{"formula": "Bi2O2Se", "sg": "I4/mmm, tetragonal", "measured": "volume 18.49 Å³/atom (diffraction)", "xc": "r2SCAN+D4", "atomic volume [Å³/atom]": 18}
{"formula": "Ga3Al5As8", "sg": "P3m1", "case": "P3m1 order with 12% unlike pairs", "xc": "DFT-r2SCAN", "atomic volume [Å³/atom]": 23}
{"formula": "TaKO3", "sg": "Pm-3m, cubic", "case": "+0.8% biaxial strain in the (111) plane", "measured": "unstrained TaKO3 (Pm-3m): volume 12.69 Å³/atom (298 K, diffraction)", "xc": "DFT-r2SCAN", "atomic volume [Å³/atom]": 13}
{"formula": "Ni2Ge", "sg": "P63/mmc", "xc": "PET-OMAD-S (machine-learned potential)", "atomic volume [Å³/atom]": 11}
{"formula": "Ga8MgNa", "sg": "C2/m, monoclinic", "xc": "DFT-PBEsol", "atomic volume [Å³/atom]": 20}
{"formula": "LuLaO3", "sg": "P3m1, trigonal", "case": "+2% biaxial strain in the (0001) plane", "xc": "DFT-PBEsol", "atomic volume [Å³/atom]": 15}
{"formula": "wurtzite AlAs", "case": "+3% biaxial strain in the (0001) plane", "measured": "unstrained AlAs (F-43m): volume 22.67 Å³/atom (diffraction)", "xc": "GFN1-xTB (tight binding)", "atomic volume [Å³/atom]": 23}
{"formula": "NaZnHBr2", "sg": "Pmmm", "case": "at 15 GPa", "xc": "DFT-PBE", "atomic volume [Å³/atom]": 16}
{"formula": "Co4GeSi3", "sg": "R3", "xc": "DFT-PBE", "atomic volume [Å³/atom]": 11}
{"formula": "ordered Sc0.8Al0.2N", "sg": "C2/m, monoclinic", "case": "-2% biaxial strain in the (010) plane", "xc": "PET-OMat-S (machine-learned potential)", "atomic volume [Å³/atom]": 11}
{"formula": "SnSiO4", "sg": "P21", "xc": "MACE-MPA-0 (machine-learned potential)", "atomic volume [Å³/atom]": 18}
{"formula": "Mg3CoSi2O8", "sg": "Imma", "xc": "PBE+U", "atomic volume [Å³/atom]": 10}
{"formula": "Ga3SbPAs", "sg": "P3m1, trigonal", "xc": "PET-OMAD-S+D3(BJ) (machine-learned potential)", "atomic volume [Å³/atom]": 23}
{"formula": "ordered Sn0.25Si0.75O2", "sg": "C2/m, monoclinic", "case": "-3% biaxial strain in the (010) plane", "xc": "PET-OMat-S (machine-learned potential)", "atomic volume [Å³/atom]": 9}
{"formula": "Zn3SSeTe", "sg": "Cm, monoclinic", "xc": "MACE-MPA-0 (machine-learned potential)", "atomic volume [Å³/atom]": 24}
{"formula": "L12 NiPt3", "sg": "Pm-3m, cubic", "xc": "SevenNet-l3i5 (machine-learned potential)", "atomic volume [Å³/atom]": 15}